First-principles data

DFT (PBEsol) predicts that the (10-10) surface of wurtzite ZnTe in P63mc (3.7 Å film) has an electron affinity of 3.15 eV. Experimentally, ZnTe (F-43m) has an electron affinity of 3.5 eV (approximate value).
r2SCAN+D3(BJ) gives an isolated sheet of CrSiTe3 in R-3 (2L) a computed band gap of 0.67 eV. As measured, bulk CrSiTe3 (layered rhombohedral R-3) has a band gap of 0.4 eV (single crystal, 300 K, UV-visible absorption).